Calculated properties

formula, space group, system, theory, remark, result, measured
PbZrO3, Amm2, -0.8% biaxial strain in the (001) plane, DFT-r2SCAN, -, longest distance from Zr to its first shell of neighbours 2.222 Å; strain normal to the (001) plane 0.750 %, -
CuO, "P42/mmc, #131", -, PET-OMat-S (machine-learned potential), -, bulk modulus 150 GPa, -
TlReS4, "I41/amd, #141", at 3 GPa, revTPSS, -, volume 27 Å³/atom, -
baddeleyite (ZrO2), -, -, DFT-r2SCAN, -, computed smallest direct gap 4.205 eV, "smallest direct gap 5.3 eV (monoclinic, electron energy loss spectroscopy)"
SnWO5, "Pmn21, #31", -2% biaxial strain in the (001) plane, DFT-PBE, -, longest distance from O to its first shell of neighbours 2.136 Å; strain normal to the (001) plane 2.373 %, -
As4MnOs2O14, "P-1, #2", -, PBE+U, -, volume 13 Å³/atom, -
Co2Pd, "P-3m1, #164", -1% biaxial strain in the (0001) plane, MACE-MPA-0 (machine-learned potential), -, volume 12 Å³/atom, -
In2AlP3, "P-3m1, #164", -, PET-OMat-S (machine-learned potential), -, volume 19 Å³/atom, -
Ta5Ge3, "I4/mcm, #140", -1% biaxial strain in the (001) plane, DFT-PBE, -, volume 17 Å³/atom, -
SrRuO3, "Cmcm, #63", -, vdW-DF-C09, -, computed band gap 0.0 eV, "SrRuO3 (Pnma): band gap 0 eV (a metal, no gap)"
MoFeNi2, "Pmmm, #47", -, MACE-MPA-0 (machine-learned potential), -, elastic Debye temperature 443.5 K, -
Ge4SSe3, Pm, +1% uniaxial strain along [010], HSE06@PBE, "doubtful: the step to a band edge, which was taken from another method's bands, may not hold here", computed band gap 1.3 eV, "GeS0.25Se0.75 (alloy, Pnma): band gap 1.27 eV (nanostructure, diffuse reflectance)"
CdZnSeTe, "P3m1, #156", +2.4% uniaxial strain along [11-20], DFT-PBEsol, -, volume 28 Å³/atom, -
TiSiC2, "P3m1, #156", -, DFT-r2SCAN, doubtful, mean electron mass 0.30 m_e, -
LiBGeO4, "I-4, #82", +3% shear strain between [110] and [001], r2SCAN+rVV10, -, computed smallest direct gap 5.452 eV, -
CoPd3Ni2Si3, I-4m2, -, AM05, doubtful: it includes the strain energy of another functional's geometry, energy of formation -0.1 eV/atom, -
rock-salt BaO, "Fm-3m, #225", -, GW (G0W0 from PBEsol), -, computed band gap 3.4 eV, "band gap 3.98 eV (NaCl structure, 2 K, direct, at X)"
Pb4SSe3, "Pmm2, #25", -, r2SCAN+rVV10, doubtful, mean electron mass 0.17 m_e, -
In2TaNbP4I4, -, sheet, HSE06@PBE, -, computed smallest direct gap 0.840 eV, -
CaSi2, "P4132, #213", -, MACE-MPA-0 (machine-learned potential), -, volume 21 Å³/atom, CaSi2 (P-3m1): volume 22.25 Å³/atom (diffraction)
Li4Na2HgPb, P4/mmm, +1.6% biaxial strain in the (001) plane, DFT-PBEsol, -, lattice constant a 5.051 Å; lattice constant c 6.619 Å; density 4.735 g/cm³; mean distance to the nearest neighbour 3.010 Å; shortest distance from Pb to its first shell of neighbours 3.000 Å; longest distance from Pb to its first shell of neighbours 3.571 Å, -
HfTa2WC4, "R3m, #160", -3% biaxial strain in the (0001) plane, LAK, -, density of states within about 0.4 eV of the Fermi level 0.274 states/eV per atom, -
Na2O, "Pnma, #62", "+3% uniaxial strain along [100], other dimensions held", DFT (LDA), doubtful: it includes the strain energy of another functional's geometry, energy relative to the unstrained cell 15.45 meV/atom, -
InScO3, "Cm, #8", -, SevenNet-l3i5+D3(BJ) (machine-learned potential), -, lowest optical phonon at the zone centre (negative if imaginary) 54.58 cm⁻¹, -
Cr2Tl, I4/mmm, +1.5% uniaxial strain along [001], DFT-PBEsol, -, "density of states within about 0.2 eV of the Fermi level 0.933 states/eV per atom; mean Fermi velocity 2.964 10⁵ m/s; energy relative to the unstrained cell 0.581 meV/atom; uniaxial stress, positive in tension 0.977 GPa", -
MgZnH3F, "Amm2, #38", -, DFT-PBEsol, without LO-TO splitting, top optical phonon 1499 cm-1, -
AlGaAs2, "Cm, #8", -, DFT (LDA), -, density 4.579 g/cm³; mean distance to the nearest neighbour 2.437 Å, -
CsCl-type ZrCu, -, -0.75% biaxial strain in the (001) plane, DFT-PBE, -, volume 17 Å³/atom, -
Bi2Te2Se, -, free-standing 2D crystal, r2SCAN+D3(BJ), -, mean electron mass 0.11 m_e, -
TaWS3Se, -, "sheet, +2% uniaxial strain in its plane, at right angles to a shortest lattice vector", RPBE, doubtful, work function 5.5 eV, -
BaSrTi2O6, "Cm, #8", -, DFT-PBE, doubtful, hole mass (harmonic mean over directions) 1.481 m_e, -
SnGeO4, "Cmmm, #65", -, MACE-MPA-0 (machine-learned potential), -, shear modulus (Hill average) 103.2 GPa; Young's modulus (Hill average) 262.2 GPa; Poisson's ratio (Hill average) 0.270; longitudinal speed of sound in a polycrystal 7.182 km/s; transverse speed of sound in a polycrystal 4.032 km/s; elastic Debye temperature 598.3 K, -